How well do first-principles methods describe C6H10Br4FeN2 (P21/m)?

Volume
- calculated, r2SCAN+rVV10: 13.17 Å³/atom
- expt.: 14.25 Å³/atom (294 K, diffraction)